formula & space group & system & method & remark & result & experiment \\
\hline
SiP & P-3m1, no. 164 & biaxial ε$_∥$ = +0.5%, (0001) plane & r2SCAN+D3(BJ) & without LO-TO splitting & highest-frequency Γ mode without LO–TO splitting 559 cm-1 & unstrained SiP (Cmc21): highest zone-centre phonon 554 cm⁻¹ (polarised Raman) \\
In$_6$Al$_2$O & Fm-3m, no. 225 & - & vdW-DF-cx & doubtful: it includes the strain energy of another functional's geometry & formation enthalpy -0.1 eV/atom & - \\
HgZn$_4$Se$_4$Te & Imm2, no. 44 & - & HSE06 hybrid DFT & without LO-TO splitting & highest-frequency Γ mode without LO–TO splitting 224 cm-1 & - \\
Sc2SbTe & P4/mmm & - & PET-OMAD-S (machine-learned potential) & - & polycrystalline shear modulus in the Voigt-Reuss-Hill approximation 38.91 GPa; aggregate Young's modulus Y (VRH) 98.56 GPa; single-crystal elastic constant C11 116.6 GPa; single-crystal elastic constant C12 76.33 GPa; single-crystal elastic constant C13 16.21 GPa; single-crystal elastic constant C33 182.2 GPa & - \\
orthorhombic SrCuO$_2$ & - & shear strain of +2.4% between the [010] and [001] directions & r2SCAN meta-GGA & - & average nearest-neighbor distance 2.035 Å; shortest Sr nearest-neighbour distance 2.483 Å; longest center-to-vertex distance in the Sr coordination polyhedron 2.679 Å & - \\
GaAl$_3$N$_4$ & P3m1, no. 156 & -0.75% [0001] uniaxial strain & r2SCAN meta-GGA & - & volume per atom 11 Å³ per atom & - \\
Sc$_3$PtNi$_2$ & P4/mmm, no. 123 & - & vdW-DF & - & formation enthalpy -0.8 eV/atom & - \\
Li6S2Se & I4/mmm & +1.5% biaxial strain in the (001) plane & DFT (PBEsol) & - & ε(0) 8 & - \\
1T-PtS$_2$ & - & biaxial ε$_∥$ = -1.5%, (10-10) plane & DFT-LDA & without LO-TO splitting & highest-frequency Γ mode without LO–TO splitting 347 cm-1 & PtS2 (P-3m1): highest zone-centre phonon 343 cm⁻¹ (film, Raman) \\
TiIrAg$_2$ & P4/mmm, no. 123 & - & HSE06 hybrid DFT & - & density of electronic states g(E) within roughly 0.2 eV on either side of the Fermi level 0.234 states/eV per atom; degree of spin polarisation around E$_F$ 52.50 %; largest atomic spin magnetic moment 0.952 μ_B & - \\
Zn$_8$Sn$_3$GeO$_{16}$ & Cm, no. 8 & - & r2SCAN meta-GGA & - & volume per atom 11 Å³ per atom & - \\
LiIBr₂ & P6₃/mmc & - & DFT (PBEsol) & - & direction-averaged hole mass m$_h$ (harmonic mean) 1.087 m0; single-crystal elastic constant C11 21.58 GPa; single-crystal elastic constant C12 8.44 GPa; single-crystal elastic constant C13 12.28 GPa; single-crystal elastic constant C33 94.78 GPa & - \\